Calculated properties

In the lab, unstrained Ge3N4 (Fd-3m) shows a highest zone-centre phonon of 856 cm⁻¹ (powder, Raman spectroscopy). When γ-Ge<sub>3</sub>N<sub>4</sub> in Fd-3m ([001] axis strained by +2%, remaining dimensions unchanged) is calculated with r²SCAN (remark: without LO-TO splitting), the highest Γ-point phonon frequency is 827 cm⁻¹.

When Ti4Cr in I4/m is calculated with GGA-PBEsol (remark: without LO-TO splitting), the highest Γ-point phonon frequency is 268 cm⁻¹.

When SrSb<sub>2</sub>O<sub>4</sub> in C2/m is calculated with rVV10 (remark: without LO-TO splitting), the highest Γ-point phonon frequency is 695 cm⁻¹.

We ran PET-MAD-S 1.6 (machine-learned potential) on ScHfZn<sub>4</sub> in P4/mmm (remark: without LO-TO splitting) and found that its highest Γ-point phonon frequency is 224 cm⁻¹.

We ran MACE-MPA-0 (machine-learned potential) on CsErTe<sub>2</sub> in R-3m (remark: not the ground state; without LO-TO splitting) and found that its highest Γ-point phonon frequency is 129 cm⁻¹.

When SrCuIn<sub>2</sub>Ge in I4mm (at the lattice parameters of SrAuIn<sub>2</sub>Ge) is calculated with HSE (remark: without LO-TO splitting), the highest Γ-point phonon frequency is 188 cm⁻¹.

We ran r²SCAN on Pt<sub>3</sub>Cu in I4/mmm (at the lattice parameters of Co<sub>3</sub>Cu) (remark: without LO-TO splitting) and found that its highest Γ-point phonon frequency is 360 cm⁻¹.

When MgGdCu2 in Fm-3m is calculated with HISS (remark: without LO-TO splitting), the highest Γ-point phonon frequency is 215 cm⁻¹.

When BaSrO<sub>4</sub> in Cmmm is calculated with GGA-PBEsol (remark: without LO-TO splitting), the highest Γ-point phonon frequency is 931 cm⁻¹.

We ran GGA-PBEsol on LaGa<sub>2</sub>Ge<sub>2</sub> in I4/mmm (remark: without LO-TO splitting) and found that its highest Γ-point phonon frequency is 229 cm⁻¹.

We ran HSE on MgInBr<sub>2</sub>Cl in P4/mmm (remark: without LO-TO splitting) and found that its highest Γ-point phonon frequency is 304 cm⁻¹.

We ran PET-OMat-S (machine-learned potential) on ZrAuCuZn in F-43m (remark: without LO-TO splitting) and found that its highest Γ-point phonon frequency is 182 cm⁻¹.

We ran r²SCAN on In<sub>3</sub>Al<sub>2</sub>N<sub>4</sub>As in R3m (-1% equibiaxial strain in (10-10)) (remark: without LO-TO splitting) and found that its highest Γ-point phonon frequency is 743 cm⁻¹.

We ran GGA-PBEsol on Ta<sub>8</sub>Cd in I4/mmm (remark: without LO-TO splitting) and found that its highest Γ-point phonon frequency is 180 cm⁻¹.

We ran GFN1-xTB (tight binding) on Sn<sub>2</sub>GeSi in P3m1 (remark: without LO-TO splitting) and found that its highest Γ-point phonon frequency is 295 cm⁻¹.

We ran GGA-PBEsol on LaPt4Zn2 in I4/mmm (remark: without LO-TO splitting) and found that its highest Γ-point phonon frequency is 208 cm⁻¹.

We ran PET-OMat-S (machine-learned potential) on Sc<sub>3</sub>GaAlN<sub>5</sub> in R3m (remark: without LO-TO splitting) and found that its highest Γ-point phonon frequency is 741 cm⁻¹.

When TiPtSSe<sub>3</sub> in P3m1 is calculated with r2SCAN+rVV10 (remark: without LO-TO splitting), the highest Γ-point phonon frequency is 328 cm⁻¹.

When Pt<sub>2</sub>Ag<sub>3</sub> in R-3m is calculated with GGA-PBEsol (remark: without LO-TO splitting), the highest Γ-point phonon frequency is 184 cm⁻¹.

We ran SevenNet-0 (machine-learned potential) on RbNaZn<sub>2</sub>P<sub>2</sub> in P-3m1 (remark: without LO-TO splitting) and found that its highest Γ-point phonon frequency is 249 cm⁻¹.

We ran GGA-PBEsol on Mg<sub>2</sub>Zn<sub>3</sub>Se<sub>4</sub>Te in Imm2 (at 2 gigapascals) (remark: without LO-TO splitting) and found that its highest Γ-point phonon frequency is 341 cm⁻¹.

We ran GGA-PBEsol on AuLi in I4<sub>1</sub>/amd (remark: without LO-TO splitting) and found that its highest Γ-point phonon frequency is 371 cm⁻¹.

When CsRbHOCl in P1 (+0.75% equibiaxial strain in (001)) is calculated with GAM (remark: without LO-TO splitting), the highest Γ-point phonon frequency is 3864 cm⁻¹.

When ScPbIO<sub>6</sub> in P312 is calculated with r²SCAN (remark: without LO-TO splitting), the highest Γ-point phonon frequency is 685 cm⁻¹.